How well do first-principles methods describe RbInS2 (C2/c)?

Volume
- calculated, r²SCAN: 30.21 Å³/atom
- calculated, vdW-DF3-opt2: 29.42 Å³/atom
- calculated, HSE06: 30.46 Å³/atom
- calculated, BLYP: 33.16 Å³/atom
- calculated, LDA: 27.89 Å³/atom
- calculated, vdW-DF-cx: 29.53 Å³/atom
- calculated, PBEsol: 29.34 Å³/atom
- calculated, MS2: 29.98 Å³/atom
- calculated, PBE0: 30.38 Å³/atom
- calculated, revTPSS: 30.48 Å³/atom
- calculated, PBE: 31.21 Å³/atom
- calculated, optB88-vdW: 29.97 Å³/atom
- calculated, r2SCAN+rVV10: 29.43 Å³/atom
- calculated, rVV10: 30.18 Å³/atom
- measured: 29.33 Å³/atom (diffraction)